First-principles data

Compound & Symmetry & Method & Result & measured \\
\hline
orthorhombic molybdenum boron carbide & Cmcm & DFT-HSE06 & isotropic shear modulus 214 GPa; isotropic Young's modulus 535 GPa; isotropic Poisson's ratio 0.249; elastic constant C11 605 GPa; elastic constant C12 224 GPa; elastic constant C13 230 GPa & Young's modulus 460 GPa (orthorhombic) \\
cubic IrNb$_{3}$ & Pm$\bar{3}$n & r2SCAN, corrected for spin-orbit coupling & formation energy -0.5 eV per atom & - \\
jacobsite (Mn ferrite) & - & BEEF-vdW, with its ensemble's spread & formation energy -1.4 eV per atom & formation enthalpy -1230 kJ/mol (298 K, thermochemical tables) \\
fcc platinum & - & BEEF-vdW & elastic constant C33 266 GPa; elastic constant C44 56.0 GPa; elastic constant C66 56.0 GPa & C44 76.5 GPa (single crystal, 300 K) \\